Computed values

formula  space group  case  method  result  experiment
LaFe3In6  No. 59  -  DFT-PBE  a-axis lattice constant 4.439 Å; b-axis lattice constant 7.702 Å; cell length c 12.48 Å  -
TaReS4  P-3m1  at 6 GPa  PBE+D3(BJ)  a-axis lattice constant 3.182 Å; cell length c 22.41 Å; ρ_calc 8.373 g/cm³; nearest-neighbor distance averaged over all atoms 2.407 Å; average distance from the Ta site to its 6 nearest neighbors 2.432 Å  -
CsAlO2 (cesium aluminate)  No. 227  -  DFT-PBEsol  a-axis lattice constant 8.121 Å; ρ_calc 4.760 g/cm³; nearest-neighbor distance averaged over all atoms 2.160 Å  a = 8.098 Å (diffraction)
TaNb3Si3Ge  No. 6  uniaxial strain ε = -1.2% along [001]  DFT (r2SCAN)  a-axis lattice constant 5.060 Å; b-axis lattice constant 3.405 Å; cell length c 7.551 Å; ρ_calc 7.869 g/cm³; nearest-neighbor distance averaged over all atoms 2.584 Å; min. Ta–1NN distance 2.592 Å  -
ordered FeGe0.5Si0.5  No. 4  under an applied pressure of 1.5 GPa  DFT-PBE  a-axis lattice constant 4.554 Å; b-axis lattice constant 4.553 Å; cell length c 4.562 Å; ρ_calc 7.458 g/cm³; nearest-neighbor distance averaged over all atoms 2.321 Å; min. Fe–1NN distance 2.296 Å  -
AgAsPCl  Pm  at 1.5 GPa  DFT-PBE  a-axis lattice constant 4.033 Å; b-axis lattice constant 3.663 Å; cell length c 11.33 Å; ρ_calc 5.021 g/cm³; nearest-neighbor distance averaged over all atoms 2.478 Å; mean distance between the As site and its first-shell neighbors 2.852 Å  -
Na2LiCr6O13  No. 12  -  PBE+U  a-axis lattice constant 14.68 Å; b-axis lattice constant 3.720 Å; cell length c 9.346 Å; conventional-cell β 101.3 °  -
LaRu2Ge2  No. 139  -  DFT-PBEsol  a-axis lattice constant 4.270 Å; cell length c 10.05 Å; ρ_calc 8.813 g/cm³; nearest-neighbor distance averaged over all atoms 2.603 Å; min. La–1NN distance 3.297 Å; longest La–neighbour distance in the first coordination sphere 3.673 Å  a = 4.288, c = 10.133 Å (CeAl2Ga2 type)
SnBiVO5  No. 2  -  PBE+U  a-axis lattice constant 5.703 Å; b-axis lattice constant 6.973 Å; cell length c 7.481 Å  -
Co3Ni5Si8  Pm  -2% uniaxial strain along [001]  DFT-PBE  a-axis lattice constant 5.176 Å; b-axis lattice constant 3.267 Å; cell length c 11.36 Å; ρ_calc 6.008 g/cm³; nearest-neighbor distance averaged over all atoms 2.277 Å; min. Co–1NN distance 2.251 Å  -
YAlO3 (yttrium orthoaluminate)  No. 167  biaxial ε∥ = +1.5%, (0001) plane  DFT-PBE  a-axis lattice constant 5.385 Å; cell length c 12.66 Å; ρ_calc 5.135 g/cm³; nearest-neighbor distance averaged over all atoms 1.994 Å; min. Y–1NN distance 2.264 Å; longest Y–neighbour distance in the first coordination sphere 2.264 Å  unstrained YAlO3 (perovskite, Pnma): density = 5.35 g/cm³ (from unit-cell volume)
MnTi2O4 spinel  -  -  DFT-PBEsol  a-axis lattice constant 8.463 Å; ρ_calc 4.704 g/cm³; nearest-neighbor distance averaged over all atoms 1.992 Å; min. Mn–1NN distance 1.974 Å; longest Mn–neighbour distance in the first coordination sphere 1.974 Å  a = 8.6 Å (spinel, powder), density = 4.37 g/cm³ (spinel, pycnometry)